formula; space group; case; observed; method; remark; result
GaIn3N4; P3m1; ε_biax = +2.4% in the (10-10) plane; -; GGA-PBE; -; "cell length c 11.65 Å; D_calc 6.310 g/cc; mean NN distance 2.112 Å; shortest N–neighbor distance in the first coordination shell 1.979 Å; first-shell N bond distance (max.) 2.239 Å; lattice strain Δd/d0 of the (10-10) planes -1.873 %"
BiAlAg6; Pmm2; +1.5% uniaxial deformation along [010]; -; GGA-PBE; -; average volume per atom 19.3 Å³ per atom
CoRu; Cm; -; -; GGA-PBEsol; -; "cell parameter a 10.98 Å; lattice parameter b 2.578 Å; cell length c 5.120 Å; D_calc 11.31 g/cc; mean NN distance 2.498 Å; angle β between the conventional lattice vectors a and c 103.4 degrees"
stishovite (SiO2); P42/mnm; -; -; MACE-MPA-0 (machine-learned potential); -; E − E(C2) 166.5 meV per atom
Ti3HfSi3Ge; Pm; ε_biax = +1.6% in the (010) plane; -; GGA-PBEsol; -; average volume per atom 15.7 Å³ per atom
SnHfSr2O6; I4/m; +1% uniaxial deformation along [110]; -; LDA; without LO-TO splitting; maximum zone-center phonon frequency (no LO-TO splitting) 808 cm-1
AlInZn3O6; R3m; ε_biax = +1% in the (0001) plane; -; GGA-PBE; -; lattice strain Δd/d0 of the (0001) planes -0.823 %
CuPt-type GaInAs2; -; +0.5% uniaxial deformation along [0001]; -; SevenNet-0+D3(BJ) (machine-learned potential); -; "strain energy 0.132 meV per atom; axial stress under uniaxial loading (tensile positive) 0.337 GPa"
Sn4VS9Se; P3m1; ε_biax = -1.2% in the (0001) plane; -; PBE+D3(BJ); -; "cell parameter a 3.565 Å; cell length c 29.13 Å; D_calc 4.625 g/cc; mean NN distance 2.534 Å; shortest V–neighbor distance in the first coordination shell 2.394 Å; first-shell V bond distance (max.) 2.566 Å"
MoWSe4; P-3m1; +3% equibiaxial strain in (0001), other strain components zero; -; rev-vdW-DF2; -; "mean NN distance 2.565 Å; shortest Se–neighbor distance in the first coordination shell 2.562 Å; first-shell Se bond distance (max.) 2.567 Å"
YIn2Sc2N5; Imm2; -; -; LDA; -; enthalpy of formation -1.35 eV atom⁻¹
Al2PtCo2; I4/mmm; in the Co2CuAl2 lattice; -; GGA-PBE; -; "DOS near EF (about ±0.2 eV) 0.959 states/eV per atom; spin polarization near EF -54.36 %; largest on-site spin moment 1.154 μ_B; polarization-averaged intraband plasma energy 4.722 eV; Drude ħω_p (ab-plane component) 4.842 eV; c-axis Drude plasma frequency 4.473 eV"
beta-tin monotelluride; -; -; volume = 31.11 Å³/atom (diffraction); LDA; -; average volume per atom 30.1 Å³ per atom
CaSnPbCl6; P312; -; -; GGA-PBEsol; -; "cell parameter a 7.072 Å; cell length c 6.049 Å; D_calc 3.667 g/cc; mean NN distance 2.765 Å; shortest Ca–neighbor distance in the first coordination shell 2.742 Å; first-shell Ca bond distance (max.) 2.742 Å"
Sn3Se4Te2; P-3m1; ε_biax = -1% in the (0001) plane; -; PBE+D3(BJ); doubtful: the k-mesh, or the interpolation on it, may be too coarse; DOS near EF (about ±0.2 eV) 0.269 states/eV per atom
indium(II) sulfide (InS); -; 2D slab; -; GGA-PBEsol; -; calculated energy gap 1.91 eV
InAgAsCl; P3m1; ε_biax = +2% in the (0001) plane; -; r²SCAN; -; lattice strain Δd/d0 of the (0001) planes -1.706 %
gadolinium orthoaluminate (GdAlO3); R-3c; +3% uniaxial deformation along [1-100]; unstrained GdAlO3 (Pnma): volume = 10.38 Å³/atom (295 K, diffraction); MACE-MPA-0+D3(BJ) (machine-learned potential); -; average volume per atom 10.5 Å³ per atom
ZrGe2SiO8; Cmm2; -; -; HSEsol; -; calculated Eg^dir 4.323 eV
SnGeSeTe; -; sheet; -; GGA-PBE; doubtful; CBM depth below vacuum 3.41 eV
Pt2SnSSe5; -; 2D slab, in-plane uniaxial ε = -0.5%, ⊥ shortest lattice translation; -; GGA-PBE; doubtful: the k-points may have missed a band edge, or a crossing of bands; CBM depth below vacuum 4.58 eV
RuPdNi2Si2Ge2; Pm; -; -; LDA; doubtful: it includes the strain energy of another functional's geometry; enthalpy of formation -0.49 eV atom⁻¹
barium boride (BaB6); Pm-3m; ε_biax = -1.2% in the (110) plane; -; GGA-PBEsol; -; "strain energy 3.767 meV per atom; average in-plane stress (tensile positive) -4.569 GPa"
Ni2PdSi3; P4mm; -; -; LDA; -; "cell parameter a 3.176 Å; cell length c 14.34 Å; D_calc 7.072 g/cc; mean NN distance 2.315 Å"
Ca2ZnN2; I4/mmm; -2.4% uniaxial strain along [110]; -; PET-MAD-S 1.6 (machine-learned potential); -; "strain energy 4.322 meV per atom; axial stress under uniaxial loading (tensile positive) -3.745 GPa"
BaSrF4; P4/mmm; -; -; GGA-PBE; without LO-TO splitting; maximum zone-center phonon frequency (no LO-TO splitting) 325 cm-1
nickel(II) aluminate (NiAl2O4); Fd-3m; +1.5% [110] uniaxial strain, lateral dimensions fixed; -; GGA-PBEsol; -; "mean NN distance 1.923 Å; shortest O–neighbor distance in the first coordination shell 1.917 Å; first-shell O bond distance (max.) 1.956 Å"
PtLi2H4; I4/mmm; -; -; r²SCAN; -; calculated Eg^dir 2.749 eV
GaAl3N4; P3m1; shear strain of +4.5% between the [1-100] and [0001] directions; -; PET-MAD-S 1.6+D3(BJ) (machine-learned potential); -; "strain energy 7.482 meV per atom; stress in shear 5.018 GPa"
CoMgNa2F7; Imma; -; -; PBE+U; -; "cell parameter a 7.253 Å; lattice parameter b 10.34 Å; cell length c 7.463 Å"
LaFe2TiO6; P3m1; on the lattice of LaLu2TiO6; -; GGA-PBE; -; net spin moment 0.90 μB/atom
GaAl5N6; Amm2; -; -; r²SCAN; -; average electron effective mass 0.32 m₀